Calculated properties

HSE06@PBE run on ordered SnS0.6Se1.4 [Cm] finished: computed lowest direct band-gap energy E_dir = 1.404 eV
DFT-PBEsol run on ordered GaP0.5As0.5 [P3m1], -0.8% uniaxial strain along [0001] finished: computed lowest direct band-gap energy E_dir = 0.579 eV; vs experiment: GaP0.5As0.5 (alloy, F-43m): smallest direct gap = 2.04 eV (polycrystal, 1e+17 carriers per cm³, 300 K, electroreflectance)
DFT-PBE run on Zn2PCl, nanosheet, on the lattice of Zn2PBr finished: computed lowest direct band-gap energy E_dir = 0.500 eV
PBE+D3 run on ordered GaP0.25As0.75 [Amm2], +3.6% uniaxial strain along [100], other dimensions held finished: computed lowest direct band-gap energy E_dir = 0.251 eV; vs experiment: GaP0.25As0.75 (alloy, F-43m): band gap = 1.72 eV (film, photoluminescence)
HSE06@PBE run on Cs2PdI6 [I4/mmm], +1% biaxial strain in the (001) plane finished: computed lowest direct band-gap energy E_dir = 1.211 eV
DFT (LDA) run on SnTiO3 [R-3] finished: computed lowest direct band-gap energy E_dir = 1.882 eV
DFT-PBE run on Sr2ScNbO6 [P4/mmm] finished: computed lowest direct band-gap energy E_dir = 0.880 eV
HSE06@PBE run on Rb2Te [P63/mmc] finished: computed lowest direct band-gap energy E_dir = 2.504 eV